Calculations on K4CdAs2 [R-3m] with M06-2X yield a calculated band gap of 2.78 eV.
Calculations on Hf$_3$Nb$_5$Ru$_4$ [I4/mmm] (+2% strain applied along the [001] axis) with SevenNet-l3i5 (machine-learned potential) (remark: without LO-TO splitting) yield a highest zone-center phonon frequency of 166 cm⁻¹.
Calculations on alpha-NSe with MS1 yield a calculated smallest direct gap of 2.129 eV.
Calculations on Ba$_4$ClF$_7$ [Pm] with HSE06 yield a mean electron effective mass of 0.50 electron masses.
With HISS, we obtain for MgLa$_2$Y [I$\bar{4}$m2] a volume of 33.9 Å³ per atom.
Calculations on Na2TlAsSe4 [I-42m] with PET-OMat-S (machine-learned potential) yield a lowest optical phonon at the zone centre (negative if imaginary) of 15.35 cm⁻¹.
With HSE06+D3, we obtain for HfZrS4 [P2/m] (-1% uniaxial strain along [010]) a calculated smallest direct gap of 1.777 eV, an energy relative to the unstrained cell of 1.058 meV/atom and a uniaxial stress, positive in tension of -1.383 GPa.
With HSE12s, we obtain for Cu$_{10}$InSn [C2/m] (-2.4% biaxial (010) strain at constant perpendicular cell length) (remark: doubtful) a density of states within about 0.4 eV of the Fermi level of 0.204 states/eV per atom.
With PET-OMat-S (machine-learned potential), we obtain for CaC$_2$N$_2$Se$_2$ [C2/c] (+2.4% strain applied along the [010] axis) (remark: without LO-TO splitting) a highest zone-center phonon frequency of 2058 cm⁻¹.
Calculations on Sn$_5$ZnS$_3$Se$_3$ [R3] (in the Cd$_5$ZnS$_3$Se$_3$ lattice) with PBEsol (remark: without LO-TO splitting) yield a highest zone-center phonon frequency of 285 cm⁻¹.
Calculations on AuScS$_2$ [R$\bar{3}$m] with LDA yield a volume of 21.3 Å³ per atom.
With LDA (VWN), we obtain for VSe$_2$ [P6$_3$/mmc] (in the VS$_2$ lattice) a net magnetic moment of 0.00 μB per atom.
Calculations on YZrSb$_2$ [R$\bar{3}$m] with HSE06 (remark: without LO-TO splitting) yield a highest zone-center phonon frequency of 202 cm⁻¹.
With HSE06, we obtain for face-centered cubic Pt ([111] axis strained by +3%, remaining dimensions unchanged) a calculated band gap of 0.00 eV. Experiment gives unstrained Pt (Fm-3m) a band gap of 0 eV (a metal, no gap).
With PBEsol, we obtain for ordered Mg$_{0.2}$Zn$_{0.8}$O [R3m] a bulk modulus of 140 GPa.
With MACE-MPA-0 (machine-learned potential), we obtain for Ta$_2$B [R3m] (remark: doubtful: it relaxed to a cell whose proportions differ from the given one's by over 8%) a lowest optical phonon at the zone centre (negative if imaginary) of 19.71 cm⁻¹.